First-principles data

Calculations on Rb4HfTe4(110) surface [I-42m] (film 5.2 angstroms in thickness) with N12 yield a calculated direct gap E_g,dir of 1.948 eV.
With r²SCAN, we obtain for CaInN(110) surface [P4/nmm] (film 10.2 angstroms in thickness) (remark: doubtful) an average DOS within approximately ±0.2 eV of the Fermi level of 0.155 states/eV per atom.
With r²SCAN, we obtain for La5YIn6 [Immm] a formation enthalpy of -0.64 eV atom⁻¹.
With HISS+SOC, we obtain for MgCd2Zn2S5(010) surface [Cm] (film 7.9 angstroms in thickness) (remark: doubtful: it includes the strain energy of another functional's geometry) a surface energy of 0.49 J m⁻².
Calculations on Sc4HfAl2 [R-3m] with PET-OMAD-S (machine-learned potential) (remark: without LO-TO splitting) yield a top zone-centre optical mode of 288 cm^-1.
With HISS+SOC, we obtain for potassium hexafluorobromate(11-20) surface [R-3m] (film 11.5 angstroms in thickness) a CBM depth below vacuum of 4.01 eV.
With GGA-PBEsol, we obtain for YCu4Al2 [I4/mmm] a mean atomic volume of 14.5 Å3/atom.
With PET-OMat-S (machine-learned potential), we obtain for Sc6GeS5 [C2/m] a formation enthalpy of -1.71 eV atom⁻¹.
With GGA-PBEsol, we obtain for a (110)-oriented slab of Nb4VC5 (~9 Å slab cut parallel to {321} of the cubic parent structure, with Mo occupying the outermost Nb sites) a ⟨d_NN⟩ of 2.051 Å, a distance between the outermost atomic planes of 7.839 Å and a minimum distance d_min from a substitution site to any atom in the rest of the slab of 1.945 Å.
With r²SCAN, we obtain for neutral interstitial C (C_i) in LaZnAl [C2/m] (24-atom supercell, elemental reference states) a defect formation enthalpy ΔH_f of 0.89 eV.
With r²SCAN, we obtain for Al3AsSb2(100) surface [I-4m2] (film 4.3 angstroms in thickness) a surface energy of 0.57 J m⁻².
Calculations on a Ni substitutional on Co (NiCo) in WCo [P63/mmc] (1/18 substitution) with SOGGA yield a substitution energy E_sub of 0.13 eV.
With LDA, we obtain for TiV3(001) surface [Cmcm] (film 8.4 angstroms in thickness) (remark: doubtful: it includes the strain energy of another functional's geometry) a surface energy of 2.40 J m⁻².
Calculations on RbMgBi [P4/nmm] with HSE yield a calculated widest DOS gap near the Fermi level E_F of 0.888 eV and a calculated E_LUMO − E_HOMO of 0.888 eV.
Calculations on a neutral Al vacancy defect (VAl) (8-fold site) in Ru3CoAl4 [P4/mmm] (supercell size: 32 atoms) with r²SCAN yield an average DOS within approximately ±0.4 eV of the Fermi level of 0.756 states/eV per atom.
With HSE06+D3, we obtain for a sheet of AlBiSe [P21/m] (1 layer) a CBM depth below vacuum of 2.96 eV.
With GGA-PBEsol, we obtain for a Sn substitutional on Al (SnAl) in InAlS2 [Ima2] (1/8 substitution) a substitution energy E_sub of 2.66 eV.
With HISS, we obtain for an ultrathin sheet of In2GaTeSe2 [Cm] (1 ML) (remark: doubtful) a CBM depth below vacuum of 3.75 eV.
With r²SCAN, we obtain for Ta2TiO6 [Cm] a unit-cell parameter a of 9.044 Å, a unit-cell edge length b of 6.786 Å, a lattice parameter c of 7.414 Å, a density of 8.154 g/cc, a ⟨d_NN⟩ of 1.968 Å and an angle β between the conventional lattice vectors a and c of 115.1 °.
Calculations on Ba6Mg5Ag [Cmmm] with r²SCAN yield a unit-cell parameter a of 6.122 Å, a unit-cell edge length b of 18.47 Å, a lattice parameter c of 8.594 Å, a density of 3.599 g/cc, a ⟨d_NN⟩ of 3.663 Å and a minimum atomic pair distance r_min of 3.616 Å.
With r²SCAN, we obtain for Ge2SbSe3 [P-1] an average DOS within approximately ±0.4 eV of the Fermi level of 0.200 states/eV per atom.
With PET-MAD-S 1.6 (machine-learned potential), we obtain for TaMo8 [I4/mmm] an elastic tensor component C44 of 95.82 GPa, a Voigt-Reuss-Hill Poisson ratio ν_VRH of 0.267, a longitudinal sound velocity v_l (polycrystalline) of 5.324 km s⁻¹, a transverse elastic wave velocity in the polycrystal of 3.003 km s⁻¹ and a θ_D from elastic constants of 394.9 K.
Calculations on Fe5Al4Si(110) surface [P4/mmm] (film 8.0 angstroms in thickness) with BLYP yield a work function of 4.07 eV.
With WC, we obtain for pyrite-type SiN2(110) surface (film 9.4 angstroms in thickness) an E_vac − E_VBM of 5.50 eV.
Calculations on NbW4Mo(100) surface [C2/m] (film 11.7 angstroms in thickness) with PET-OMAD-S (machine-learned potential) yield a surface energy of 3.56 J m⁻².
With HSE06+D3(BJ), we obtain for an ultrathin sheet of ScTeI [P3m1] (2 ML) a calculated direct gap E_g,dir of 1.891 eV.
Calculations on a Bi substitutional on Hf (BiHf) (site 3 of 3) in Hf5TiN6 [P-6m2] (1/20 substitution) with BEEF-vdW yield an average DOS within approximately ±0.4 eV of the Fermi level of 0.268 states/eV per atom.
Calculations on rhombohedral lanthanum aluminate with PBE0 yield a calculated widest DOS gap near the Fermi level E_F of 6.065 eV and a calculated E_LUMO − E_HOMO of 6.065 eV. When it is measured, the band gap is 5.6 eV (single crystal, optical measurement).
With rVV10, we obtain for an ultrathin sheet of PbZnSeTe [P3m1] (3 ML) (remark: doubtful: the gap is so narrow that the bands may be inverted) a m_e* of 0.21 m0.
Calculations on Ga2Al2N3As [Cm] with vdW-DF2 yield an average DOS within approximately ±0.4 eV of the Fermi level of 0.050 states/eV per atom.
Calculations on an I substitutional on S (IS) in a sheet of InBiS (1/12 substitution) with HSE (remark: doubtful: a missing or small moment may come from starting with too little spin, or none) yield a substitution energy E_sub of 1.34 eV.
With r²SCAN, we obtain for a neutral As vacancy (site 1 of 3) in Ga4AlAs5 [I-4m2] (50-atom cell, from the pure elements) a defect formation enthalpy ΔH_f of 4.14 eV.